Computed values

Cd4PbSn3S8 (space group Pmm2) was studied in PBEsol, where its V/N equals 21.9 A^3/atom.
Ba3Be3As2PH3 (space group R3) was studied in revTPSS, where its V/N equals 17.9 A^3/atom.
Within r2SCAN, MgCd3SeSTe2 (space group Cm) is found to have a V/N of 30.2 A^3/atom.
Within SevenNet-0 (machine-learned potential), TiCo4Au (space group F-43m) is found to have a V/N of 12.9 A^3/atom.
Within HSE06, TaNbCr2Mo8 (space group C2/m) is found to have a V/N of 15.1 A^3/atom.
Within PBEsol, TaVSi2AsP (space group P4mm) is found to have a V/N of 14.4 A^3/atom.
Within PBEsol, Ag2HgGeS2Se2 (space group Fmm2) is found to have a V/N of 24.1 A^3/atom.
InGaAl8N10 (space group P4/m) was studied in MS0, where its V/N equals 8.8 A^3/atom.
RhCo3Ag2 (space group P1) was studied in PET-OMat-S (machine-learned potential), where its V/N equals 13.9 A^3/atom.
Co5InAl4 (space group P4/mmm) was studied in PET-OMat-S (machine-learned potential), where its V/N equals 12.3 A^3/atom.
Cu2La2O2SSe (space group P4mm) was studied in r2SCAN, where its V/N equals 17.5 A^3/atom.
Within PET-OMat-S (machine-learned potential), ScMnGe (space group I4/mmm) is found to have a V/N of 16.8 A^3/atom.
As2Se3 (arsenic triselenide) (space group Pnma) was studied in PET-OMat-S+D3(BJ) (machine-learned potential), where its V/N equals 23.7 A^3/atom. When As2Se3 (P21/c) is measured, the volume is 25.93 Å³/atom (diffraction).
Within PET-MAD-S 1.6 (machine-learned potential), CsKMg2Sb2 (space group P4mm) is found to have a V/N of 34.5 A^3/atom.
CdNiF4 (space group Cmmm) was studied in LDA+U, where its V/N equals 12.6 A^3/atom.
CuAg3Ge2S6 (space group P1) was studied in r2SCAN, where its V/N equals 21.1 A^3/atom.
Within r²SCAN+D3(BJ)-ATM, SrVO3 (space group P21/m) is found to have a V/N of 15.0 A^3/atom. In experiments on SrVO3 (Pm-3m), the volume is 11.35 Å³/atom (diffraction).
Within r2SCAN, Cs2NaLiTe2 (space group P-4m2) is found to have a V/N of 38.4 A^3/atom.
W4Ni9 (space group R-3m) was studied in PBEsol, where its V/N equals 11.8 A^3/atom.
Within PBEsol, Hf5ScAu8 (space group Amm2) is found to have a V/N of 18.5 A^3/atom.
Ag2MnAlS4 (space group C2) was studied in r2SCAN, where its V/N equals 21.5 A^3/atom.
CsI2Br (cesium bromodiiodide) (space group Pnma) was studied in r2SCAN, where its V/N equals 45.5 A^3/atom.
Within PET-MAD-S 1.6 (machine-learned potential), Cs2CaMgBi2 (space group P-4m2) is found to have a V/N of 42.2 A^3/atom.
rutile GeO2 (space group P42/mnm) was studied in PBEsol, where its V/N equals 9.4 A^3/atom. Measurements on it find a volume of 9.21 Å³/atom (diffraction).